| Crystal | Symmetry | Case | Functional | Remark | Result | measured |
|---|---|---|---|---|---|---|
| Al1 B2 Ga1 N4 | No. 38 | biaxial ε<sub>∥</sub> = -0.75%, (001) plane | PBEsol | - | theoretical VBM–CBM gap 2.9 eV | - |
| Co1 O2 Pt1 | No. 166 | biaxial ε<sub>∥</sub> = +3%, (10-10) plane | HSE06 | - | atomic volume 11 Å³/atom | - |
| Cu1 Gd1 Ge2 Mn1 | No. 119 | biaxial ε<sub>∥</sub> = -2.4%, (100) plane | PBEsol+U | - | DOS within ~0.2 eV of E<sub>F</sub> 0.519 states/eV per atom; spin polarization near the Fermi level -26.09 %; max. atomic spin moment m<sub>s</sub> 6.955 μ_B | - |
| Pt | No. 225 | under uniaxial strain of +2% in the [111] direction | r2SCAN | - | atomic volume 15 Å³/atom | unstrained Pt (Fm-3m): volume = 15.08 Å³/atom (diffraction) |
| Al1 Ga5 In1 Sb7 | No. 160 | - | r2SCAN | without LO-TO splitting | top zone-centre optical mode 322 cm⁻¹ | - |
| Bi2STeSe | P2/m | - | r2SCAN+rVV10 | without LO-TO splitting | top zone-centre optical mode 214 cm⁻¹ | - |
| Hg4 Se2 Te3 Zn1 | No. 160 | - | r2SCAN | - | cell parameter a 4.467 Å; unit-cell edge length c 55.02 Å; density 7.381 g cm⁻³; mean nearest-neighbour (NN) spacing 2.715 Å | - |
| C1 O1 | No. 198 | - | vdW-DF3-opt2 | without LO-TO splitting | top zone-centre optical mode 2116 cm⁻¹ | highest zone-centre phonon = 2139 cm⁻¹ (Raman scattering) |
| Mg2 O3 Zn1 | No. 164 | - | PBEsol | - | atomic volume 9 Å³/atom | - |
| Ag1 F4 Sb1 | No. 123 | - | PBEsol+D4 | - | theoretical lowest direct bandgap 1.852 eV | - |
| BaSrAgBi | F-43m | - | HSE06 | - | cell parameter a 8.262 Å; density 6.382 g cm⁻³; mean nearest-neighbour (NN) spacing 3.577 Å; shortest Ag nearest-neighbour distance 3.577 Å; distance from silver to the furthest atom in its first coordination sphere 3.577 Å | - |
| Mg2CuI6 | C2/m | - | rVV10 | - | atomic volume 33 Å³/atom | - |